First-principles data

Zr6CuTe2 (P-62m), (10-10) surface, 13.1 Å film / r2SCAN meta-GGA / theoretical band gap: 0.0 eV
yttrium selenide Y2Se3 (R-3c) / r2SCAN meta-GGA / theoretical band gap: 2.4 eV
Ag3 O4 Sb1 (P4_122) / DFT (PBEsol) / theoretical band gap: 0.0 eV
orthorhombic CsAgCl2(001) surface, d_slab = 8.3 Å / HSE06 hybrid DFT / theoretical band gap: 4.1 eV; vs observed: bulk CsAgCl2 (Cmcm): band gap 4.17 eV (powder, UV-vis absorption)